A (100)-oriented surface of monoclinic Sr₃V₂O₈ (strontium orthovanadate) (C2) (8.7 Å thick film) was studied in HSE06, where its theoretical energy band gap equals 4.71 eV. Experimentally, bulk Sr3V2O8 (R-3m) has a band gap of 3.45 eV (powder, 295 K, UV-visible diffuse reflectance).
A (001)-oriented slab of InAg₅Au₆ (~12 Å slab cut parallel to the {110} planes of the tetragonal parent structure) was studied in HSE06, where its theoretical energy band gap equals 0.00 eV.
Cs2SrZn2S4 (C2/m) was studied in optB88-vdW, where its theoretical energy band gap equals 2.19 eV.
A (110)-oriented surface of tetragonal Ni₄HfMg₃ (P4/mmm) (8.7 Å thick film) was studied in HISS, where its theoretical energy band gap equals 0.00 eV.